Simulation summary

We ran GGA-PBEsol on monoclinic Pd₃Co₇ (C2/m, No. 12) and found that its calculated band gap is 0.00 eV. When monoclinic Na₂VS₂F (C2/m, No. 12) (under 8 GPa pressure) is calculated with GGA-PBEsol, the calculated band gap is 0.00 eV. We ran HSE on alpha-cristobalite GeO2 (P41212) (+2% uniaxial strain along [100], other dimensions held) and found that its calculated band gap is 5.53 eV. Measurements on unstrained GeO2 (rutile, P42/mnm) find a band gap of 4.68 eV (10 K, optical absorption). When triclinic C₆H₅FN₂ (P-1, No. 2) is calculated with r2SCAN+D3(BJ), the calculated band gap is 3.80 eV. When orthorhombic Sr₄AuZn₃ (Pmm2, No. 25) ((001) biaxial strain, ε∥ = -3%, ε⊥ = 0) is calculated with HISS+SOC, the calculated band gap is 0.00 eV. When CdSc2HfO6 (P-6m2) is calculated with HSEsol, the calculated band gap is 0.00 eV. We ran EV93 on monoclinic CH₇N₇O₄ (Pc, No. 7) (under 4 GPa pressure) and found that its calculated band gap is 2.01 eV. When hexagonal Sn₂GeC (P-6m2, No. 187) is calculated with HSE, the calculated band gap is 0.00 eV. When MoO3 (Cmcm) (-1% uniaxial strain along [010]) is calculated with r2SCAN+rVV10, the calculated band gap is 0.32 eV. In the lab, unstrained MoO3 (Pnma) shows a band gap of 2.9 eV (direct). When tetragonal SrPd₂Si₂ (P4/nmm, No. 129) ([001]–[110] shear strain: +3.38%) is calculated with r²SCAN, the calculated band gap is 0.00 eV. We ran LDA on langasite-type Sr₃Al₃Si₂NbO₁₄ and found that its calculated band gap is 3.97 eV. When VRh3 (Pm-3m) (+1.6% biaxial strain in the (001) plane) is calculated with HSE, the calculated band gap is 0.00 eV. When Bi2Sb4SeTe8 (Cm) is calculated with r2SCAN+D3(BJ), the calculated band gap is 0.50 eV. When cubic Ag₂IrBr₆ (Fm-3m, No. 225) (at the lattice parameters of K₂IrBr₆) is calculated with HSE12s, the calculated band gap is 0.00 eV. When orthorhombic Ba₅SrTi₄O₁₄ (Amm2, No. 38) (+1% [001] uniaxial strain) is calculated with GGA-PBEsol, the calculated band gap is 1.91 eV. When rock-salt YN is calculated with GW (G0W0@r2SCAN), the calculated band gap is 0.81 eV. As measured, it has a band gap of 1.5 eV. We ran DD-RSH-CAM on tetragonal CSe₂ (P4₂/mnm, No. 136) (under 2 GPa pressure) and found that its calculated band gap is 2.99 eV. We ran HSEsol on tetragonal AgInTe₂ (I-42d, No. 122) ((100) biaxial strain, ε∥ = +1%, ε⊥ = 0) and found that its calculated band gap is 0.83 eV. In experiments on unstrained AgInTe2 (I-42d), the band gap is 1.0 eV (bulk). We ran rev-vdW-DF2 on trigonal Zr₃S₄Te₂ (P3m1, No. 156) (under 4.5 GPa pressure) and found that its calculated band gap is 0.00 eV. When trigonal GeSi₅ (P3m1, No. 156) (-2.4% [11-20] uniaxial strain) is calculated with GFN1-xTB (tight binding), the calculated band gap is 0.22 eV. We ran GGA-PBEsol on YUO4 (I41/amd) (remark: doubtful) and found that its calculated band gap is 0.00 eV. We ran HSE03 on hexagonal CdAuSb (P6₃mc, No. 186) and found that its calculated band gap is 0.00 eV. We ran GGA-PBEsol on orthorhombic NbIr₂ (Cmcm, No. 63) and found that its calculated band gap is 0.00 eV. When SrCa3Pt2Pd (R3m) (R3m order with 25% unlike pairs) is calculated with HISS, the calculated band gap is 0.00 eV. We ran GGA-PBEsol on NiZrGeAs (P4/nmm) (+1.5% shear strain between [110] and [001]) and found that its calculated band gap is 0.00 eV. We ran SCAN+rVV10 on post-perovskite MgGeO₃ and found that its calculated band gap is 3.58 eV. Measurements on MgGeO3 (Pbca) find an optical gap of 5.68 eV (polycrystal, 295 K, diffuse reflectance). We ran BEEF-vdW on tetragonal MnCu₂Zn (P4/mmm, No. 123) (-1.5% (001) biaxial strain) and found that its calculated band gap is 0.00 eV. We ran r2SCAN+rVV10 on monoclinic Al₂Ti₂O₇ (C2/c, No. 15) (+0.75% [001] uniaxial strain) and found that its calculated band gap is 4.04 eV. When Hg3Be5S7Se (P3m1) is calculated with HSE, the calculated band gap is 1.33 eV. When trigonal La₃YSc₂O₉ (P3m1, No. 156) is calculated with HSEsol, the calculated band gap is 4.97 eV. We ran r2SCAN+rVV10 on Ba2CaCu2Tl2O8 (I4/mmm) and found that its calculated band gap is 0.00 eV. When cubic Cs₂IrF₆ (Fm-3m, No. 225) (+1% (111) biaxial strain) is calculated with vdW-DF-C09, the calculated band gap is 0.00 eV.